{"compound": "Pb2Cu(OH)2Cl3", "space_group": "I4_1/acd", "method": "r2SCAN+rVV10", "average volume per atom [Å^3/atom]": 17.8, "experiment": "volume 18.17 Å³/atom (293 K, diffraction)"}
{"compound": "MgRh2Zn", "space_group": "Fm-3m", "method": "r2SCAN", "unscreened Drude plasma frequency ħω_p [eV]": 7.01, "position of the lowest plasmon resonance [eV]": 15.66, "plasmonic FOM (−Re ε/Im ε) at 633 nm": 0.31, "solar absorptivity of the opaque material [%]": 33, "visible light transmittance of a 10 nm film [%]": 37, "mean interband ε″ (800–2500 nm)": 16}
{"compound": "Sc2HfRh3Si3", "space_group": "Amm2", "method": "r2SCAN", "mean interband ε″ (800–2500 nm)": 23}
{"compound": "LaMg7", "space_group": "P-6m2", "method": "r2SCAN", "reflectivity (450 nm) [%]": 73, "reflectivity (550 nm) [%]": 76, "reflectivity (633 nm) [%]": 77, "reflectivity (650 nm) [%]": 77}